{"compound": "NaLiZrSe3", "space_group": "C2/m", "system": "+0.8% biaxial strain in the (001) plane", "method": "DD-RSH-CAM", "calculated band gap [eV]": 2.30}
{"compound": "MnRe3Ga4Si4", "space_group": "I4mm", "system": "-1.5% uniaxial strain along [110]", "method": "HSE06", "calculated smallest direct gap [eV]": 1.146}
{"compound": "BiSbTe3", "space_group": "Pmn21, No. 31", "method": "rVV10", "remark": "without LO-TO splitting", "highest zone-center phonon frequency [cm⁻¹]": 150, "measured": "BiSbTe3 (alloy, R-3m): highest zone-centre phonon 155.5 cm⁻¹ (Raman)"}
{"compound": "Mg2SeBr2", "space_group": "P-3m1", "method": "PET-OMAD-S+D3(BJ) (machine-learned potential)", "lowest optical phonon at the zone centre (negative if imaginary) [cm⁻¹]": 67.20, "mean lattice thermal conductivity at 300 K [W/(m K)]": 3.981, "lattice thermal conductivity across the c axis at 300 K [W/(m K)]": 5.379, "lattice thermal conductivity along the c axis at 300 K [W/(m K)]": 1.183, "mean lattice thermal conductivity at 300 K with a single isotope of each element [W/(m K)]": 4.043}